Simulation summary

CSi₄ (Imm2, orthorhombic); r2SCAN; crystal density: 2.655 g/cc; mean nearest-neighbour (NN) spacing: 2.051 Å; unit-cell edge length a: 3.500 Å; cell parameter along the b axis: 17.63 Å; unit-cell edge length c: 5.043 Å; average distance from the C site to its 4 nearest neighbors: 1.972 Å
Fe₃CoPdCu (P3m1, trigonal); PBEsol; near-Fermi-level density of states (DOS, window half-width ≈ 0.2 eV): 0.735 states/eV per atom; spin polarization near the Fermi level: -61.13 %; maximum site-projected spin moment: 2.616 Bohr magnetons; spin-orbit-induced magnetic anisotropy energy (positive for an easy axis): -0.028 meV atom⁻¹; K_u: -0.378 MJ/m³; μ_orb of the most magnetic element: 0.053 Bohr magnetons
TiTa₃C₂ (C2/m, monoclinic); PET-MAD-S 1.6 (machine-learned potential) (remark: without LO-TO splitting); ω_max(Γ): 703 cm⁻¹
Ir₂CuZn₅ (I4/mmm, tetragonal); PBEsol; unit-cell edge length a: 5.320 Å; unit-cell edge length c: 7.431 Å; crystal density: 12.24 g/cc; mean nearest-neighbour (NN) spacing: 2.644 Å
Mg₂CuGaSe₄ (I-4, tetragonal); r2SCAN; ΔH_f: -1.0 eV atom⁻¹
Li₂TeF₆ (P-31m, trigonal), P-31m ordered phase, 33% dissimilar pairs; PBEsol; ΔH_f: -2.0 eV atom⁻¹
Pd₉AgBi₂ (P4/mmm, tetragonal), at 4 GPa; PBEsol; calculated band gap: 0.0 eV
Nb₃WMo₄ (P4/mmm, tetragonal); rSCAN; near-Fermi-level density of states (DOS, window half-width ≈ 0.2 eV): 0.508 states/eV per atom
SrMgPt4Sn2 (R-3m); PBEsol; ΔH_f: -0.7 eV atom⁻¹
Sc₂Ni₃MnGe₄ (P-4m2, tetragonal), lattice fixed to that of Y₂Ni₃MnGe₄; r2SCAN; calculated band gap: 0.0 eV
Fe₃Co₂Ni₇ (C2, monoclinic), biaxially strained by +2% in the (001) plane; mBEEF; net magnetization: 1.4 Bohr magnetons per atom
C₈H₂₂N₂O₂₀ (P-1, triclinic); HSE06+D3(BJ); calculated minimum direct band gap: 4.866 eV; vs expt.: optical gap = 4.01 eV
C8O4Se2 (Pca21); PBEsol+D3(BJ) (remark: doubtful: it includes the strain energy of another functional's geometry); ΔH_f: 0.0 eV atom⁻¹
TlGaCl₆ (C2, monoclinic); PBEsol; calculated band gap: 2.4 eV
Zr₂TiMoS₈ (P-3m1, trigonal); rev-vdW-DF2; ΔH_f: -1.4 eV atom⁻¹
C6H8N10O10 (P-1); rVV10; calculated band gap: 2.2 eV
FeCo₂Ni₉ (P4/mmm, tetragonal); r2SCAN; C44: 136.8 GPa; maximum site-projected spin moment: 3.190 Bohr magnetons; μ_orb of the most magnetic element: 0.053 Bohr magnetons
Ba2WInO6 (Fm-3m); LDA (remark: doubtful: the average over energy may be far from the value at the Fermi level itself, and can even change the other way); near-Fermi-level density of states (DOS, window half-width ≈ 0.2 eV): 0.776 states/eV per atom
Mo₂Fe₃Al (P4/mmm, tetragonal); r2SCAN (remark: doubtful); volume per atom: 13 Å3/atom
HfScRu (Pmmm); rMS-RPBEl; near-Fermi-level density of states (DOS, window half-width ≈ 0.4 eV): 0.784 states/eV per atom
Ru₂Rh₂Cu₂AlGa (P4mm, tetragonal); HSE06; calculated band gap: 0.0 eV
TlGeTe₃ (P2₁/m, monoclinic), at 0.5 GPa; PBEsol (remark: doubtful: the cells may differ in a second way, such as a distortion that only some of them made, so their differences needn't come from the stated change); volume per atom: 29 Å3/atom
Hf₂CSb (P6₃/mmc, hexagonal); SevenNet-0 (machine-learned potential); bulk modulus: 123 GPa
W₄SeTe₇ (Pm, monoclinic), uniaxially strained by +0.8% along [100]; TASK; calculated minimum direct band gap: 0.990 eV